DFT results

GW (G0W0@PBE) gives GeO4Ti in Cmmm (biaxial ε_∥ = +0.8%, (001) plane) a computed smallest direct gap of 2.767 eV.
PBE0@PBE gives zinc-blende tin monocarbide in F-43m a computed smallest direct gap of 2.146 eV.
PBE0 predicts that ordered PbS0.75Se0.25 in R-3m (pressurized to 6 GPa) has a computed smallest direct gap of 1.028 eV.
PBEsol gives CGe2N4O2Si in P1 a computed smallest direct gap of 3.886 eV.
r2SCAN gives ordered Sn0.5Ge0.5Te in R-3m (biaxial ε_∥ = +1%, (11-20) plane) (remark: doubtful: the gap is so narrow that the bands may be crossed or inverted) a computed smallest direct gap of 0.104 eV.
LDA predicts that HgS in P3221 (remark: doubtful: it relaxed to a cell whose proportions differ from the given one's by over 8%) has a computed smallest direct gap of 0.687 eV. As measured, it has a band gap of 2.1 eV (red HgS).
LDA predicts that a sheet of WMoS4 has a computed smallest direct gap of 1.725 eV.
GLLB-SC predicts that BN2Sc in Pna21 has a computed smallest direct gap of 3.619 eV.
GW (G0W0@PBE) predicts that Janus SSeSn in P3m1 has a computed smallest direct gap of 1.817 eV.
HSE06@PBE predicts that BN (boron nitride) in P63/mmc (NiAs-type starting geometry) has a computed smallest direct gap of 6.497 eV. When BN (hexagonal (h-BN), P63/mmc) is measured, the smallest direct gap is 6.4 eV (film, 300 K, photocurrent spectroscopy).
PBE+D3(BJ) gives BiP2RbSe6 in P21 (in the unit cell of KP2BiSe6) a computed smallest direct gap of 1.910 eV.
GW (G0W0@PBE) predicts that cubic cesium lead trichloride (biaxial ε_∥ = +0.8%, (111) plane) has a computed smallest direct gap of 3.165 eV.
LDA gives rutile stannic oxide in P42/mnm (biaxial ε_∥ = +1%, (001) plane) a computed smallest direct gap of 1.034 eV. As measured, unstrained SnO2 (tetragonal, P42/mnm) has a band gap of 3.6 eV.
HSE06@PBE predicts that Al2Ga4P3Sb3 in P-4m2 has a computed smallest direct gap of 0.877 eV.
GW (G0W0@PBE) gives O1-nickel(IV) oxide in P-3m1 a computed smallest direct gap of 1.755 eV.
GW (G0W0@PBE) predicts that cubic strontium titanium oxide (under uniaxial strain of -3% in the [111] direction) has a computed smallest direct gap of 3.490 eV. Experiment gives unstrained SrTiO3 (cubic perovskite, Pm-3m) a smallest direct gap of 3.75 eV.
r2SCAN gives CdS in P63/mmc (+1% uniaxial strain along [11-20]) a computed smallest direct gap of 1.131 eV. As measured, unstrained CdS (P63mc) has a band gap of 2.4 eV (bulk).
r2SCAN predicts that ordered Ge0.25Si0.75 in P3m1 (biaxial ε_∥ = +1.5%, (0001) plane) has a computed smallest direct gap of 0.757 eV.
HSE06@PBE predicts that chalcopyrite BeSiN2 in I-42d (+0.8% uniaxial strain along [001]) has a computed smallest direct gap of 4.941 eV.
HSE06 gives ordered Hf0.25Zr0.5Ti0.25O2 in I-42m (biaxial ε_∥ = -2%, (110) plane) a computed smallest direct gap of 5.215 eV.
PBE0@PBE gives N8SiZr5 in I-4 a computed smallest direct gap of 3.186 eV.
LDA predicts that LaO12Sb5 in R-3m (under biaxial strain of +1.5% in the (0001) plane, other dimensions fixed) has a computed smallest direct gap of 2.957 eV.
HSE06@PBE gives Br3Cs2I3Sn in R3m (biaxial ε_∥ = +2%, (11-20) plane) a computed smallest direct gap of 1.414 eV. Experimentally, unstrained Br3Cs2I3Sn (cubic, Fm-3m) has a band gap of 1.43 eV.
GW (G0W0@PBE) predicts that half-Heusler TiPtGe in F-43m has a computed smallest direct gap of 2.246 eV.